Q: What does vdW-DF2 give for Sb2Ga3BP6 [Pmm2]?
A: The mean atomic volume is 23.1 Å^3/atom.

Q: What does HSEsol give for ZrPdNiAl [F-43m]?
A: The mean atomic volume is 15.0 Å^3/atom.

Q: What does LDA give for Ca5SSe4 [Immm] (remark: doubtful: it includes the strain energy of another functional's geometry)?
A: The formation energy from the elements is -2.14 eV per atom.

Task: estimate the HISS result for Zn2Cd2SeS3 [C2].
Answer: electron band mass 0.18 mₑ

Task: estimate the SG4 result for CaPd2 [Imma].
Answer: formation energy from the elements -0.41 eV per atom

Task: estimate the PET-OMAD-S+D3(BJ) (machine-learned potential) result for As4Se3Te3 [Cm] (-2% biaxial strain in the (100) plane).
Answer: lowest zone-center optical phonon frequency (negative if imaginary) 46.30 cm-1

Task: estimate the HSE06 result for scandium gallium nitride (Sc3GaN) [P6_3/mmc].
Answer: calculated band-gap energy 0.00 eV

Task: estimate the HSE06 result for rubidium gold telluride (RbAu3Te2) [P-3m1] (remark: doubtful: two programs disagree under PBEsol).
Answer: calculated band-gap energy 2.35 eV

Task: estimate the MACE-MPA-0 (machine-learned potential) result for the Zr-Fe compound ZrFe5 [F-43m].
Answer: bulk modulus B_0 163 GPa

Q: What does PBEsol give for scandium indium gallium nitride (Sc3In3GaN7) [R3m] (+1% biaxial strain in the (0001) plane)?
A: The calculated band-gap energy is 0.62 eV.

Task: estimate the GW (G0W0@HSE06) result for 2H-WSe2 [P6_3/mmc] (+4.5% biaxial strain in the (0001) plane).
Answer: calculated band-gap energy 0.95 eV
Measurements on unstrained WSe2 (P63/mmc) find a band gap of 1.2 eV (indirect).

Task: estimate the HSE06 result for Ge3Sn [P-3m1].
Answer: calculated band-gap energy 0.00 eV

Q: What does PET-MAD-S 1.6 (machine-learned potential) give for Sc2AgF8 [C2/m]?
A: The bulk modulus B_0 is 77 GPa.

Task: estimate the TPSS result for tantalum molybdenum silicide (TaMo2Si6) [C222].
Answer: density of states N(E) averaged over approximately E_F ± 0.2 eV 0.280 states/eV per atom

Q: What does PBEsol+D4 give for NaHF [C2/m]?
A: The ε_s is 4.0.

Task: estimate the HISS+SOC result for barium iridium rhodium oxide (BaIrRhO6) [P312] (+1% uniaxial strain along [0001], other dimensions held) (remark: doubtful).
Answer: calculated direct gap E_g,dir 0.520 eV

Q: What does HISS+SOC give for La2C2P4ClF [Pm]?
A: The calculated direct gap E_g,dir is 1.038 eV and the hole effective mass m_h* harmonically averaged over directions is 0.304 mₑ.

Q: What does HSE06 give for hafnium tin oxide (HfSnO4) [C2/c] (-0.75% biaxial strain in the (100) plane)?
A: The calculated band-gap energy is 5.02 eV.

Task: estimate the PBEsol result for Ni8Ga [I4/mmm].
Answer: mean atomic volume 10.6 Å^3/atom

Task: estimate the LDA result for the Nb-Mo compound Nb3Mo5 [Cmmm].
Answer: calculated band-gap energy 0.00 eV

Q: What does TM give for the Ta-Mo compound Ta4Mo3 [P6/mmm]?
A: The mean atomic volume is 17.3 Å^3/atom.

Task: estimate the B3LYP result for GaAl2N3 [I-4m2] (+2.4% uniaxial strain along [100]).
Answer: calculated band-gap energy 4.94 eV
Experiment gives GaAl2N3 (alloy, P63mc) a band gap of 4.87 eV (film, optical transmittance and reflectance).

Q: What does r2SCAN give for magnesium cadmium zinc oxide (Mg2CdZnO4) [P-4m2] (+2% biaxial strain in the (001) plane)?
A: The calculated band-gap energy is 1.85 eV.

Q: What does r2SCAN give for the Sr-Ca-Mg compound SrCa4Mg [P4/mmm]?
A: The length of lattice vector a is 4.040 angstrom, the cell parameter along the c axis is 15.21 angstrom, the mass per unit volume is 1.821 g/cc and the mean nearest-neighbour distance is 3.706 angstrom.